FeOCl-type INZr by r2SCAN+D4 with independent particles and r2SCAN+D4's gap → IPA optical dielectric constant 6.27, spread of the absorption onset energy E_onset between polarisations 1.47 eV
Ni2Po2Cl (space group R-3m) by r2SCAN meta-GGA → signed spin polarisation of the current (majority +, minority −) 0.0 %
F₆Rb₃Y (space group R3, #146) by r2SCAN meta-GGA → V/N 21.3 A^3/atom; vs measured: F6Rb3Y (I4/mmm): volume = 20.16 Å³/atom (diffraction)
IK₂Rb₂ (space group P4/mmm, #123) by r2SCAN+rVV10 → V/N 67.8 A^3/atom
O₈UV₂ (space group Pmmn, #59) by r2SCAN meta-GGA → net magnetic moment μ 0.00 μB/atom
Ho₂Sb₅ (space group P2₁/m, #11) by r2SCAN+rVV10 → mass density 7.99 g/cm³, E_hull (compound itself excluded from the hull) 26 meV per atom, density of states at the Fermi level 0.25 per eV per atom
ClO₃P (space group P2₁, #4) by r2SCAN+rVV10 → net magnetic moment μ 0.00 μB/atom
Ca2Sb (space group I4/mmm) by HSE06 hybrid DFT → computed min. direct gap 0.62 eV
O₄RbRe (space group I4₁/amd, #141) by r2SCAN meta-GGA → V/N 19.6 A^3/atom
CI₂La₂ (space group R-3m, #166) by HSE06 hybrid DFT → computed min. direct gap 0.97 eV, computed band gap in the presence of spin-orbit coupling 0.94 eV
ordered CaMg₁.₅Zn₀.₅ (space group P6₃/mmc, #194) by r2SCAN meta-GGA → mass density 2.35 g/cm³, E_hull (compound itself excluded from the hull) 19 meV per atom, cohesive energy of the solid 1.95 eV atom⁻¹, density of states at the Fermi level 0.56 per eV per atom
NbS₂Tl (space group P-6m2, #187) by r2SCAN+rVV10 → spectral bandwidth of optical hyperbolicity 0.00 eV, CIE 1976 a,b chroma 5, L* 68, redness (a*) -3, colour coordinate b* -4, lowest plasma energy E_p over electric-field directions 1.94 eV
Ba₂CaO₉Ti₃ (space group Pmm2, #25) by r2SCAN meta-GGA → mass density 5.30 g/cm³, E_hull (compound itself excluded from the hull) 22 meV per atom, cohesive energy of the solid 6.45 eV atom⁻¹
Be₈P₂Se₅ (space group P4₂/nmc, #137) by r2SCAN+rVV10 → V/N 15.7 A^3/atom
LiBa2AgH6 (space group P4/mmm) by HSE06 hybrid DFT → computed min. direct gap 1.22 eV, mass density 4.89 g/cm³, E_hull (compound itself excluded from the hull) 28 meV per atom
Br₂ClK (space group P2₁/m, #11) by r2SCAN meta-GGA → mass density 2.71 g/cm³, E_hull (compound itself excluded from the hull) 5 meV per atom, cohesive energy of the solid 2.32 eV atom⁻¹
Au₃Sb₄Y₃ (space group I-43d, #220) by r2SCAN, quasi-harmonic to first order → r2SCAN-calculated average linear thermal expansivity at T = 300 K 13.3 10⁻⁶/K, mean α_L (r²SCAN, 300–1000 K) 13.6 10⁻⁶/K, mode-averaged Grüneisen parameter at 300 K calculated with the r²SCAN functional 2.06, α_V B_T (300 K, r²SCAN) 3.41 MPa/K
Bi₂ClSe (space group R-3m, #166), temperature: 300 by r2SCAN meta-GGA → intrinsic Seebeck coefficient S at 300 K (consensus of both scattering models) -18 μV/K
YAg2Si2 (space group I4/mmm) by r2SCAN meta-GGA → V/N 18.4 A^3/atom
LuFeB2 (space group Pnma) by r2SCAN meta-GGA → mass density 9.45 g/cm³, E_hull (compound itself excluded from the hull) 75 meV per atom, cohesive energy of the solid 5.85 eV atom⁻¹, density of states at the Fermi level 0.28 per eV per atom
Hf₃KP₄ (space group R-3m, #166) by phonons alone in PBEsol, at 300 K → electron mean free path at 300 K 5.1 nm
KLi₂PS₄ (space group I-42m, #121) by r2SCAN meta-GGA → mass density 2.05 g/cm³, E_hull (compound itself excluded from the hull) -18 meV per atom, cohesive energy of the solid 3.53 eV atom⁻¹
I₂Sr₇Tl₆ (space group I4/mmm, #139) by r2SCAN+rVV10 → mass density 6.81 g/cm³, E_hull (compound itself excluded from the hull) 36 meV per atom, cohesive energy of the solid 2.82 eV atom⁻¹, density of states at the Fermi level 0.40 per eV per atom
Br₂Na₆OS (space group Fm-3m, #225) by r2SCAN meta-GGA → ΔE_f -1.46 eV atom⁻¹